## intermetallic HfCrSn<sub>2</sub> (Pmma), nonmagnetic calculation
r²SCAN results
volume: 22.1 Å³/atom

## copper palladium telluride (Cu<sub>2</sub>Pd<sub>3</sub>Te<sub>4</sub>) (Fd-3m)
r2SCAN+rVV10 results
volume: 20.8 Å³/atom

## intermetallic Hf<sub>3</sub>Fe<sub>2</sub>CuSn<sub>3</sub> (P-62m)
PBEsol results
volume: 17.3 Å³/atom

## lanthanum yttrium aluminum oxide (LaYAl<sub>2</sub>O<sub>6</sub>) (Imm2)
r²SCAN results
volume: 10.6 Å³/atom

## Y2In3N5 (R3m)
r²SCAN results
volume: 15.4 Å³/atom

## φ-Mn<sub>3</sub>Al<sub>10</sub>
r²SCAN results
volume: 14.8 Å³/atom

## intermetallic BaNi<sub>2</sub>Al (Pmmn)
r²SCAN results
volume: 21.3 Å³/atom

## lanthanum yttrium silicide (La<sub>3</sub>Y<sub>2</sub>Si<sub>5</sub>) (C2/m)
r²SCAN results
volume: 24.3 Å³/atom

## MgSiO3 (P21)
r²SCAN results
volume: 13.6 Å³/atom
experimental value: MgSiO3 (Pbca): volume 10.42 Å³/atom (diffraction)

## zirconium ruthenium oxide (ZrRuO<sub>4</sub>) (I4<sub>1</sub>/amd)
r²SCAN results
volume: 10.2 Å³/atom

## Sr5As3 (C2/m)
r²SCAN results
volume: 32.4 Å³/atom

## scandium zirconium nitride (ScZr<sub>3</sub>N<sub>5</sub>) (C2/m)
r2SCAN+rVV10 results
volume: 12.0 Å³/atom

## PdAl2O4 (C2/m)
r²SCAN results
volume: 10.3 Å³/atom

## intermetallic Sc<sub>3</sub>Ni<sub>5</sub>Cu<sub>7</sub>Cd<sub>3</sub> (P6<sub>3</sub>mc)
r2SCAN+rVV10 results
volume: 13.6 Å³/atom

## vanadium ruthenium zinc germanide (V<sub>8</sub>Ru<sub>16</sub>ZnGe<sub>7</sub>) (Fm-3m)
r²SCAN results
volume: 13.3 Å³/atom

## radium rhodium copper hydride (RaRhCuH<sub>6</sub>) (C2/m)
r2SCAN+rVV10 results
volume: 12.3 Å³/atom

## cascandite (CaScSi<sub>3</sub>O<sub>8</sub>(OH))
r²SCAN results
volume: 11.5 Å³/atom

## copper indium telluride (Cu<sub>5</sub>InTe<sub>4</sub>) (P1)
r2SCAN+rVV10 results
volume: 23.0 Å³/atom

## lanthanum yttrium hafnium selenide (LaYHfSe<sub>5</sub>) (P2<sub>1</sub>/c)
r2SCAN+rVV10 results
volume: 23.9 Å³/atom

## nickel cobalt oxide (Ni<sub>3</sub>CoO<sub>4</sub>) (Cmmm)
HSE06 results
volume: 9.2 Å³/atom

## Co3WN5 (P3m1)
r²SCAN results
volume: 10.3 Å³/atom

## lithium beryllium silicide (Li<sub>2</sub>BeSi<sub>3</sub>) (I-42d)
r²SCAN results
volume: 14.9 Å³/atom

## indium titanium tungsten nitride (InTiWN<sub>2</sub>) (P4mm)
r²SCAN results
volume: 13.9 Å³/atom

## gallium tin antimonide (GaSn<sub>2</sub>Sb) (Pmn2<sub>1</sub>)
r2SCAN+rVV10 results
volume: 31.6 Å³/atom

## aluminum zirconium nitride (Al<sub>2</sub>ZrN<sub>3</sub>) (R3m)
r²SCAN results
volume: 11.2 Å³/atom

## iridium sulfide (Ir<sub>2</sub>S<sub>3</sub>) (Pbcn), nonmagnetic calculation
r2SCAN+rVV10 results
volume: 15.7 Å³/atom

## indium thorium molybdenum nitride (InThMo<sub>2</sub>N<sub>5</sub>) (P2<sub>1</sub>/m)
r²SCAN results
volume: 12.6 Å³/atom

## lithium telluride (Li<sub>3</sub>Te<sub>2</sub>) (P-3m1)
r²SCAN results
volume: 26.0 Å³/atom

## Ba4CoS5 (P4/mmm)
r²SCAN results
volume: 33.7 Å³/atom

## tantalum cobalt boride (Ta<sub>3</sub>CoB<sub>4</sub>) (Pmmm)
r²SCAN results
volume: 10.3 Å³/atom

## ZnSbCl<sub>7</sub> (C2/c)
r2SCAN+rVV10 results
volume: 26.1 Å³/atom

## beryllium chromium oxide (BeCr<sub>2</sub>O<sub>4</sub>) (Fd-3m)
r²SCAN results
volume: 8.8 Å³/atom